According to SevenNet-0+D3(BJ) (machine-learned potential), In3TeSeS (Cm) (at 1.5 GPa) has a volume of 28.8 Å3/atom.
At the DFT (LDA) level, Cd3S2Se (P31m) (remark: doubtful: it includes the strain energy of another functional's geometry) shows an enthalpy of formation of -0.62 eV atom⁻¹.
At the PET-OMat-S (machine-learned potential) level, In5Al3N8 (P3m1) (under biaxial strain of +0.8% in the (0001) plane) shows a strain energy Es of 1.584 meV atom⁻¹ and a mean in-plane normal stress in the tension-positive convention of 2.197 GPa.
According to MACE-MPA-0+D3(BJ) (machine-learned potential), Al2PAs (R3m) (with the lattice vectors of Ga2PAs) has a B0 of 94 GPa.
At the DFT (LDA) level, stishovite (SiO2) shows a length of lattice vector a of 4.163 Å, a c of 2.673 Å, a ρ of 4.308 g/cm3, an average nearest-neighbor distance of 1.760 Å, a minimum distance from O to its nearest neighbors of 1.760 Å and a longest O bond length in the first coordination shell of 1.798 Å. When SiO2 (P42/mnm) is measured, a = 4.184, c = 2.668 Å (diffraction) and the density is 4.28 g/cm³ (stishovite, calculated from X-ray cell).
According to revTPSS, Hg2SeTe (P-4m2) (-1.5% [001] uniaxial strain) has a volume of 32.7 Å3/atom.
According to WC, LaPIn2O6 (P-3m1) has a computed minimum direct band gap of 1.900 eV.
At the EAM (force field) level, WMo2 (P-3m1) ((0001)-plane biaxial strain: +1%, cell clamped out of plane) (remark: without LO-TO splitting) shows a top zone-centre optical mode of 245 cm⁻¹.
According to DFT (PBE), CuBiO3 (R-3c) (remark: doubtful) has a density of states N(E) averaged over approximately EF ± 0.2 eV of 0.455 states/eV per atom.
According to SevenNet-l3i5+D3(BJ) (machine-learned potential), Mg2PCl (R3m) has a C44 of 11.70 GPa.
At the rSCAN level, Sr2PbNbO6 (P4/mmm) shows a volume of 14.9 Å3/atom.
According to DFT (LDA), Mg2SnPI3 (P4/mmm) has a density of states N(E) averaged over approximately EF ± 0.2 eV of 0.144 states/eV per atom.
At the DFT (PBEsol) level, SiSn (Pmma) (remark: doubtful) shows a minimum optical phonon frequency ω_min at the Γ point (imaginary modes negative) of 45.02 cm⁻¹.
According to DFT (PBEsol), MnFe (P4/mmm) (on the lattice of MnGa) has a density of states N(E) averaged over approximately EF ± 0.2 eV of 1.888 states/eV per atom, an average vF of 2.338 10⁵ m/s, an electron spin polarization in an energy window around EF of 12.50 % and a largest local spin magnetic moment μ_spin of 1.952 μB.
At the GLLB-SC level, HfZrO4 (Pmmn) shows a computed band gap of 7.37 eV.
According to revTPSS, antifluorite Cu2Te (P = 3 GPa) (remark: doubtful) has a density of states N(E) averaged over approximately EF ± 0.2 eV of 0.032 states/eV per atom.